Simulation summary

| Formula | Symmetry | Case | Functional | Remark | Result | experiment |
|---|---|---|---|---|---|---|
| CdAg₂SiSe₂Te₂ | C2, no. 5 | - | HSEsol | - | calculated minimum vertical band gap 1.173 eV | - |
| Hg₂SO₄ (dimercury sulfate) | P2/c, no. 13 | -2.4% uniaxial strain along [010] | rev-vdW-DF2 | - | cell volume per atom 17 Å³/atom | unstrained Hg2SO4 (P2/c): volume = 16.61 Å³/atom (diffraction) |
| PbSn₃O₈ | Pm, no. 6 | - | CAM-B3LYP | - | onset energy of strong light absorption (abs. coeff. 10/μm) 5.707 eV; reflectance (589 nm) 9.762 %; refractive index at 589 nm 1.909; imaginary refractive index (589 nm) 0.000; refractive index at 193 nm 2.262; imaginary refractive index (193 nm) 0.373 | - |
| Mo₂TiWSe₈ | Imm2, no. 44 | - | rev-vdW-DF2 | - | density of states within about 0.4 eV of the Fermi energy 0.364 states/eV per atom | - |
| ScLu₃O₆ | R3̄, no. 148 | - | hybrid DFT (HSE06) | - | calculated VBM–CBM gap 5.9 eV | - |
| rocksalt neptunium mononitride | - | - | PET-OMat-S (machine-learned potential) | - | cell volume per atom 14 Å³/atom | - |
| AlFe₂Ge | Fmm2, no. 42 | spins alternating (001) planes | DFT (r2SCAN) | doubtful | magnetic moment 0.1 Bohr magnetons per atom | - |
| Al₄AuCuHf₆ | I4/mmm, no. 139 | - | DFT (PBEsol) | - | lowest zone-centre optic mode frequency (negative when imaginary) 71.86 cm⁻¹ | - |
| ThTlLiSe3 | Cmcm | - | hybrid DFT (HSE06) | - | onset energy of strong light absorption (abs. coeff. 10/μm) 3.429 eV; reflectance (589 nm) 22.08 %; refractive index at 589 nm 2.773; imaginary refractive index (589 nm) 0.000; refractive index at 193 nm 1.320; imaginary refractive index (193 nm) 2.064 | - |
| PbAg₈ | I4/mmm, no. 139 | - | BEEF-vdW | - | cell volume per atom 20 Å³/atom | - |
| Ga₂Ge₂O₇ | C2/c, no. 15 | - | DFT (r2SCAN) | - | cell volume per atom 12 Å³/atom | - |
| beta-tantalum heminitride | - | -1.2% uniaxial strain along [1-100] | DFT (LDA) | - | calculated VBM–CBM gap 0.0 eV | unstrained Ta2N (hexagonal, P63/mmc): band gap = 0 eV (metallic, no gap) |
| Bi₄Ca₄K₂RbCs | I4mm, no. 107 | - | SevenNet-l3i5 (machine-learned potential) | - | B0 15 GPa | - |
| Ba2BiI | R-3m | - | hybrid DFT (HSE06) | - | ΔEf -1.6 eV/atom | - |
| PbMn2F6 | P-31m | spins alternating (0001) planes | SCAN+rVV10 | - | cell volume per atom 15 Å³/atom | - |
| Pb4CdSeTe4 | I4/mmm | - | DFT (PBEsol) | - | Voigt–Reuss–Hill shear modulus 24.39 GPa; aggregate Young's modulus Y (VRH) 61.70 GPa; stiffness matrix element C11 72.98 GPa; stiffness matrix element C12 44.77 GPa; stiffness matrix element C13 9.46 GPa | - |
| Cs2PF6 | Fm-3m | - | DFT (r2SCAN) | - | density 3.788 g/cc; mean nearest-neighbour distance 2.105 angstrom; unit-cell edge length a 8.964 angstrom; mean distance d_avg of the 6 nearest atoms from the P site 1.792 angstrom | - |
| HfKS₂ | R3̄m, no. 166 | - | DFT (PBEsol) | - | lowest zone-centre optic mode frequency (negative when imaginary) 113.1 cm⁻¹ | - |
| SC16 gallium monoarsenide | Pa3̄, no. 205 | +2.4% biaxial strain in the (001) plane, other dimensions held | GAM | - | E_strained − E_unstrained 8.117 meV per atom; half-trace of the in-plane stress tensor (compression negative) 2.482 GPa | - |
| CuRhLa₂B₂N₂ | P4̄m2, no. 115 | - | HSE12 | - | stiffness matrix element C33 228.3 GPa; stiffness matrix element C44 68.86 GPa; Poisson's ratio (Hill) 0.311; longitudinal wave speed cL in a polycrystal 5.671 km/s; S-wave velocity of the polycrystalline material 2.969 km/s; Debye temperature from elastic constants 413.3 K | - |
| Al₃In₂As₄P | I4̄m2, no. 119 | - | DFT (r2SCAN) | - | average electron effective mass 0.12 m_e | - |
| C₄H₄N₈ | P2₁/c, no. 14 | at 0.5 GPa | r2SCAN+D4 | doubtful | orientationally averaged effective hole mass (harmonic average) 3.218 m_e | - |
| BiCsCl₆ | R3̄m, no. 166 | - | GW (G0W0@HSE06) | - | calculated VBM–CBM gap 3.5 eV | - |
| InKTe | Cmcm, no. 63 | - | vdW-DF | doubtful: it includes the strain energy of another functional's geometry | ΔEf -0.8 eV/atom | - |
| PtTi | R3̄m, no. 166 | - | DFT (r2SCAN) | - | cell volume per atom 16 Å³/atom | PtTi (Pm-3m): volume = 16.26 Å³/atom (diffraction) |
| GaAlCs₂C₄O₁₂ | P1̄, no. 2 | - | DFT (PBEsol) | - | calculated minimum vertical band gap 4.117 eV | - |
| Al₅IrPdSr | Imm2, no. 44 | - | DFT (PBEsol) | - | cell volume per atom 19 Å³/atom | - |
| K2ZnCoH6 | P-3m1 | - | rev-vdW-DF2+SOC | - | magnetic moment 0.1 Bohr magnetons per atom | - |
| Ni₅Ti₂ | R3̄m, no. 166 | - | DFT (r2SCAN) | - | ΔEf 0.1 eV/atom | - |
| chalcopyrite zinc tin diphosphide | - | +1% biaxial strain in the (110) plane | DFT (PBEsol) | - | E_strained − E_unstrained 1.965 meV per atom; half-trace of the in-plane stress tensor (compression negative) 1.493 GPa | - |
| CuPt₅P | P4/mmm, no. 123 | - | PET-MAD-S 1.6 (machine-learned potential) | - | lowest zone-centre optic mode frequency (negative when imaginary) 55.02 cm⁻¹ | - |
| Sn₂Mn₂Lu | I4/mmm, no. 139 | -4.5% biaxial strain in the (100) plane | DFT (r2SCAN) | not the ground state | magnetic moment 0.0 Bohr magnetons per atom | - |